Formula  Symmetry  Case  Functional  Remark  Result  observed
ZrScSr$_{2}$O$_{6}$  P2$_{1}$/c, No. 14  -  GGA-PBEsol  -  DOS within ~0.4 eV of E$_{F}$ 0.886 states/eV per atom  -
Fe2PtPd  P2/m  Zn substituting for Pt, 1 in 8  HSE  doubtful: the cells may be in different spin or electronic states, so their differences needn't come from the stated change  DOS within ~0.4 eV of E$_{F}$ 0.305 states/eV per atom; electron spin polarization in an energy window around E$_{F}$ -39.08 %; total spin moment m$_{s}$ of the cell 58.27 μ_B; largest single-site spin moment (m$_{max}$) 3.586 μ_B  -
MoTi$_{3}$C$_{4}$  R$\bar{3}$m, No. 166  neutral Ti-on-Mo antisite ($\mathrm{Ti_{Mo}}$), 32-atom cell  GGA-PBEsol  -  DOS within ~0.4 eV of E$_{F}$ 0.270 states/eV per atom  -
Bi$_{4}$Y$_{5}$Te  I4/m, No. 87  -  GGA-PBEsol  doubtful  DOS within ~0.4 eV of E$_{F}$ 0.307 states/eV per atom  -
In$_{4}$AuRh$_{5}$  P4/mmm, No. 123  neutral Rh-on-Au antisite ($\mathrm{Rh_{Au}}$), 40-atom cell  r²SCAN  -  DOS within ~0.4 eV of E$_{F}$ 0.573 states/eV per atom  -
CrTiP  P$\bar{6}$2m, No. 189  -  rSCAN  -  DOS within ~0.4 eV of E$_{F}$ 0.591 states/eV per atom  -
cubic perovskite RuSrO$_{3}$  -  -  LDA+SOC  -  DOS within ~0.4 eV of E$_{F}$ 0.733 states/eV per atom; largest single-site spin moment (m$_{max}$) 0.743 μ_B; magnitude of the largest atomic orbital magnetic moment 0.021 μ_B  RuSrO3 (Pnma): ordered moment = 1.4 μB (for Ru, neutron powder diffraction)
NbAsSe$_{5}$  -  2D form  r²SCAN  -  DOS within ~0.4 eV of E$_{F}$ 0.331 states/eV per atom  -
Nb$_{3}$Ta$_{3}$As$_{2}$P$_{4}$  Imm2, No. 44  -  GGA-PBEsol  -  DOS within ~0.4 eV of E$_{F}$ 0.210 states/eV per atom  -
rock-salt InAs  Fm$\bar{3}$m, No. 225  Si incorporated on the As sublattice ($\mathrm{Si_{As}}$), 12.5% Si  HSE  -  DOS within ~0.4 eV of E$_{F}$ 0.429 states/eV per atom  -
PdTiZr  P4/nmm, No. 129  -  r²SCAN  -  DOS within ~0.4 eV of E$_{F}$ 0.769 states/eV per atom  -
Al$_{6}$IrLa  P4/mmm, No. 123  neutral Al self-interstitial ($\mathrm{Al_{i}}$), 32-atom cell  OFR2  -  DOS within ~0.4 eV of E$_{F}$ 0.324 states/eV per atom  -
Zr$_{7}$HfN$_{8}$  P$\bar{6}$m2, No. 187  O incorporated on the N sublattice ($\mathrm{O_{N}}$) (site 1 of 4), 12.5% O  HSE12s  -  DOS within ~0.4 eV of E$_{F}$ 0.230 states/eV per atom  -
Zr$_{3}$SiN  Cmcm, No. 63  In incorporated on the Si sublattice ($\mathrm{In_{Si}}$), 1 in 6  r2SCAN+SOC  -  DOS within ~0.4 eV of E$_{F}$ 0.470 states/eV per atom  -
Ni5ZnAl2  Cmmm  -  LDA  -  DOS within ~0.4 eV of E$_{F}$ 0.454 states/eV per atom  -
Ni$_{3}$Rh$_{3}$Ta$_{2}$  Pmmm, No. 47  neutral Ta vacancy ($\mathrm{V_{Ta}}$), 32-atom cell  GGA-PBEsol  -  DOS within ~0.4 eV of E$_{F}$ 0.824 states/eV per atom; electron spin polarization in an energy window around E$_{F}$ -6.80 %; largest single-site spin moment (m$_{max}$) 0.155 μ_B  -